Calculated properties

## brookite (titania), (100) in-plane biaxial strain of +3%
r²SCAN results
volume: 11.0 Å³ per atom
experiment: unstrained TiO2 (Pbca): volume = 10.72 Å³/atom (diffraction)

## BaCeNCl$_3$ [Ima2], (001) in-plane biaxial strain of +2.4%
GGA-PBE results
volume: 27.8 Å³ per atom

## A15 Mo$_3$Ga [Pm$\bar{3}$n]
GGA-PBEsol results
volume: 14.8 Å³ per atom
experiment: volume = 15.06 Å³/atom (40 K, diffraction)

## Hf2TiNiSi4 [Pm]
MACE-MPA-0 (machine-learned potential) results
volume: 15.2 Å³ per atom

## Ge$_2$STe [Pm], (001) in-plane biaxial strain of -1%
GGA-PBE results
volume: 25.6 Å³ per atom

## GeBi$_2$Ga$_2$Te$_7$ [P3m1], pressure: 3 GPa
r2SCAN+rVV10 results
volume: 28.1 Å³ per atom

## Ag$_4$Bi$_3$Sb [P$\bar{6}$m2]
GGA-PBE results
volume: 26.4 Å³ per atom

## Pb$_2$HfTiO$_6$ [Imm2]
GGA-PBE results
volume: 13.8 Å³ per atom

## LuMn4Al8 [I4/mmm], at 4 GPa
SevenNet-l3i5 (machine-learned potential) results
volume: 14.3 Å³ per atom

## K2NiF4-type C2S [I4/mmm]
GGA-PBEsol results
volume: 10.5 Å³ per atom
experiment: Ca2SiO4 (P21/c): volume = 12.36 Å³/atom (diffraction)

## V3ReS8 [Pmm2]
r2SCAN+D3(BJ) results
volume: 17.2 Å³ per atom

## SnSi$_7$ [R3]
RPBE results
volume: 20.4 Å³ per atom

## HgIn2Te4 [Ama2]
PET-OMat-S (machine-learned potential) results
volume: 37.6 Å³ per atom
experiment: HgIn2Te4 (I-4): volume = 33.81 Å³/atom (diffraction)

## anduoite (ruthenium diarsenide), pressure: 4 GPa
MACE-MPA-0 (machine-learned potential) results
volume: 16.7 Å³ per atom
experiment: RuAs2 (Pnnm) at ambient pressure: volume = 16.61 Å³/atom (diffraction)

## Rb$_3$GaP$_2$ [C2/c]
PET-OMat-S (machine-learned potential) results
volume: 42.4 Å³ per atom
experiment: Rb3GaP2 (Pbca): volume = 34.77 Å³/atom (diffraction)

## Cs$_2$CuAsBr$_6$ [P4/mmm]
PET-MAD-S 1.6 (machine-learned potential) results
volume: 30.9 Å³ per atom